First-principles data

Formula, Space group, Case, Method, Remark, Result, observed
monoclinic V2MnSn5Si, "C2, no. 5", -, PBEsol, -, cell volume per atom 18 Å³/atom, -
tetragonal RbMg4As3, "P4/mmm, no. 123", fixed RbMg4Sb3 cell, LDA, -, electron band mass 0.10 m_0, -
cubic ZrCo5, "F-43m, no. 216", -1.2% [111] uniaxial strain, r2SCAN, -, magnetic moment 1.3 Bohr magnetons per atom, -
rhombohedral NaClF6, "R-3, no. 148", -, PET-MAD-S 1.6+D3(BJ) (machine-learned potential), -, B0 26 GPa, -
HfNbCoSi2, C2/m, +3% biaxial strain in the (010) plane, HSE06, -, calculated energy band gap 0.0 eV, -
orthorhombic HfVNb2N2, "Amm2, no. 38", -, MACE-MPA-0 (machine-learned potential), -, formation energy -0.9 eV atom⁻¹, -
monoclinic SrMg2F6, "C2/m, no. 12", -, r2SCAN, doubtful, hole effective mass (harmonic mean over directions) 4.503 m_0, -
cinnabar cadmium telluride, "P3121, no. 152", sheared by +3% between the [11-20] and [1-100] axes, PBEsol, -, ΔE vs. the undeformed cell 1.508 meV atom⁻¹; shear stress τ 0.535 GPa, -
hexagonal Hf3Ti3GeSi2, "P-62m, no. 189", -, r2SCAN, -, cell volume per atom 17 Å³/atom, -
monoclinic MgAgScSe3, "Cm, no. 8", -, r2SCAN, -, θD from elastic constants 176.3 K, -
orthorhombic Au5Co, "Cmmm, no. 65", -, MS-PBEl, -, magnetic moment 0.3 Bohr magnetons per atom, -
RbGdTe2, R-3m, -, LDA+U+SOC, -, magnetic moment 1.7 Bohr magnetons per atom, -
Sc3Sb2Bi, P63/mmc, -, MACE-MPA-0 (machine-learned potential), -, lowest zone-center optical phonon frequency (negative if imaginary) 41.91 cm-1, -
cubic RbFeCl3, "Pm-3m, no. 221", -0.75% [001] uniaxial strain, PBEsol, -, "maximum atom-resolved spin moment 3.218 Bohr magnetons; ΔE vs. the undeformed cell 0.220 meV atom⁻¹; σ (uniaxial, tension positive) -0.408 GPa", "unstrained RbFeCl3 (P63/mmc): ordered moment 2 μB (for Fe, 1.6 K, neutron powder diffraction)"
trigonal Sr3ZrFeRuO9, "P3m1, no. 156", -, HSE06, -, magnetic moment 0.3 Bohr magnetons per atom, -
trigonal Fe7Mn3, "P3m1, no. 156", -, MEAM (force field), -, arithmetic mean of the Voigt and Reuss shear moduli 41.93 GPa; Hill Young's modulus EH 115.8 GPa; elastic stiffness coefficient c11 222.7 GPa; elastic stiffness coefficient c12 142.9 GPa; elastic stiffness coefficient c13 117.1 GPa; elastic stiffness coefficient c33 254.7 GPa, -
tetragonal copper(I) tetrabromoaluminate, "I-4, no. 82", -, AM05, doubtful, hole effective mass (harmonic mean over directions) 4.517 m_0, -
As2S3, P-1, +1% uniaxial strain along [010], HSE06+D3, -, first-shell S bond distance (max.) 2.264 Å; avg. transverse strain εT -0.227 %, -
orthorhombic selenium dioxide, "P212121, no. 19", under 2 GPa pressure, HSE06+D3, -, unit-cell edge length a 4.231 Å; unit cell dimension b 4.951 Å; lattice constant c 7.928 Å; mass density 4.438 g/cm³; nearest-neighbor distance averaged over all atoms 1.672 Å; minimum first-shell coordination distance d_min of O 1.620 Å, "SeO2 (selenolite, tetragonal, P42/mbc) at ambient pressure: density 4.161 g/cm³ (299 K, X-ray diffraction)"
tetragonal Ti5Ru4Al, "P4/mmm, no. 123", -, r²SCAN+rVV10, -, cell volume per atom 15 Å³/atom, -
tetragonal Ba2In7Sn, "P-4m2, no. 115", -, PBEsol, -, cell volume per atom 29 Å³/atom, -
triclinic C28H12F4N4O2S2, "P-1, no. 2", under 2 GPa pressure, HSEsol, doubtful, electron band mass 1.55 m_0, -
hexagonal MoPt7, "P-6m2, no. 187", -, SevenNet-l3i5 (machine-learned potential), -, elastic stiffness coefficient c44 61.96 GPa; Poisson's ratio from the Hill-averaged bulk and shear moduli 0.377; longitudinal wave speed cL in a polycrystal 4.266 km s⁻¹; aggregate shear-wave velocity VS 1.898 km s⁻¹; θD from elastic constants 254.7 K, -
RhTeBr, P3m1, -, vdW-DF, -, arithmetic mean of the Voigt and Reuss shear moduli 12.88 GPa; Hill Young's modulus EH 33.34 GPa; elastic stiffness coefficient c11 79.70 GPa; elastic stiffness coefficient c12 29.00 GPa; elastic stiffness coefficient c13 12.75 GPa, -